cubic C4H12Br4FeP (F-43m) (at 1.5 GPa) was studied in r²SCAN+D3(BJ), where its theoretical band gap equals 1.70 eV. Within DFT-PBEsol, tetragonal O3W (P-421m) is found to have a lattice constant a of 7.600 Å, a lattice constant c of 3.866 Å, a density of 6.896 g/cm³ and a mean distance to the nearest neighbour of 1.808 Å. When O3W (P21/c) is measured, the density is 7.16 g/cm³ (crystalline, approximate). V7Cr6 (R-3m) was studied in DFT-PBEsol, where its density of states within about 0.4 eV of the Fermi level equals 1.021 states/eV per atom. monoclinic Al3CoTi4 (Cm) (+0.5% biaxial strain parallel to (001)) was studied in DFT-PBEsol, where its density of states within about 0.2 eV of the Fermi level equals 0.944 states/eV per atom, its energy relative to the unstrained cell equals 0.379 meV/atom and its mean in-plane stress, positive in tension equals 0.885 GPa. cubic Cu6LuN8 (Fm-3m) was studied in DFT-HSE06, where its volume equals 12.7 Å³ per atom. Within EAM (force field), orthorhombic Ta3W13 (Amm2) (-2% axial strain in the [010] direction) is found to have a volume of 16.0 Å³ per atom. Within DD-RSH-CAM, tetragonal NbO5V (P4/nmm) is found to have a theoretical band gap of 4.21 eV. Within DFT-PBEsol, RbK4LiAs2 (R-3m) is found to have an electron effective mass of 0.13 electron masses. Within DFT-HSE06, orthorhombic tridymite (O2Si) (C2221) (shear strain of +1.8% between the [001] and [100] directions) is found to have a mean distance to the nearest neighbour of 1.605 Å, a shortest distance from O to its first shell of neighbours of 1.601 Å and a longest distance from O to its first shell of neighbours of 1.610 Å. Within HISS, Ca2Pd6Ga (C2/m) is found to have a theoretical band gap of 0.00 eV. Within r²SCAN-L, tetragonal CoGe2Ni2Ti (P4mm) (remark: doubtful: it includes the strain energy of another functional's geometry) is found to have a formation energy of -0.27 eV per atom. Within DFT-PBEsol, L12 Pt3Sn (Pm-3m) (-1% axial strain in the [111] direction) is found to have a volume of 16.0 Å³ per atom. In the lab, unstrained Pt3Sn (Pm-3m) shows a volume of 16.00 Å³/atom (diffraction). Within DFT-r2SCAN, hexagonal Ru3Si2Y (P6/mmm) (+1% biaxial strain parallel to (10-10)) (remark: doubtful) is found to have a density of states within about 0.2 eV of the Fermi level of 0.883 states/eV per atom. monoclinic Al5BP6 (C2/m) was studied in DFT-PBEsol, where its volume equals 15.5 Å³ per atom. rhombohedral LaO6Sr2Ta (R-3) was studied in DFT-PBEsol, where its median energy of the optical transitions equals 7.965 eV. tetragonal CsFrH2Pt (P4/nmm) was studied in DFT-HSE06, where its energy relative to the P4/mmm order equals -0.597 meV/atom. Within rSCAN, trigonal In2Sn7 (P-31m) (remark: doubtful: it includes the strain energy of another functional's geometry) is found to have a formation energy of 0.17 eV per atom. Within TM, rhombohedral Al4Cu2Ti (R-3m) (same cell size and shape as TiPt2Al4) is found to have a density of states within about 0.2 eV of the Fermi level of 0.377 states/eV per atom. Within DFT (LDA), cubic Ba3GeO (Pm-3m) is found to have a shear modulus (Hill average) of 28.67 GPa, a Young's modulus (Hill average) of 71.36 GPa, an elastic constant C11 of 95.26 GPa, an elastic constant C12 of 22.21 GPa, an elastic constant C44 of 24.37 GPa and a Poisson's ratio (Hill average) of 0.245. Ca2MnI6 (P-31m) (at 0.5 GPa) was studied in DFT (LDA), where its volume equals 34.2 Å³ per atom. Within rVV10, triclinic ordered MoSe1.5Te0.5 (P-1) (ordering with P-1 symmetry, 41% of pairs unlike) is found to have a formation energy of -0.42 eV per atom. Within r²SCAN+D4, monoclinic C6H8N2O2 (P21/c) (-1.2% biaxial strain parallel to (001)) is found to have an electron effective mass of 2.70 electron masses. trigonal LiNaS4V2 (P-3m1) was studied in DFT-r2SCAN, where its electron effective mass equals 0.88 electron masses. Within DFT-PBEsol, tetragonal Ni3Ru4 (I4/mmm) is found to have a density of states within about 0.2 eV of the Fermi level of 1.279 states/eV per atom. Within DFT-r2SCAN, orthorhombic CePt (Cmcm) (+1.2% axial strain in the [100] direction) is found to have a magnetic moment of 0.47 μB per atom. monoclinic C2H6N4O2 (P21/c) was studied in rVV10, where its hole mass (harmonic mean over directions) equals 3.783 m_e. CaScSb2 (I4/mmm) was studied in LDA (VWN), where its theoretical band gap equals 0.00 eV. Within MACE-MPA-0 (machine-learned potential), monoclinic Cl2HgO2PbSr (Cm) is found to have a lowest optical phonon at the zone centre (negative if imaginary) of 50.92 cm⁻¹. Within PET-OMat-S (machine-learned potential), cubic Ni3Ti5 (Im-3m) is found to have a longitudinal speed of sound in a polycrystal of 5.366 km/s, a transverse speed of sound in a polycrystal of 2.243 km/s and an elastic Debye temperature of 312.2 K. trigonal Al2CuNi3 (P3m1) (+2.4% biaxial strain parallel to (11-20)) was studied in HISS, where its density of states within about 0.2 eV of the Fermi level equals 0.362 states/eV per atom, its energy relative to the unstrained cell equals 11.20 meV/atom and its mean in-plane stress, positive in tension equals 6.060 GPa. WNi7 (Fm-3m) was studied in MEAM (force field), where its bulk modulus equals 257 GPa. cubic IrRu7 (Fm-3m) (shear strain of +2.25% between the [110] and [001] directions) was studied in MACE-MPA-0 (machine-learned potential), where its energy relative to the unstrained cell equals 6.290 meV/atom and its shear stress equals 6.346 GPa.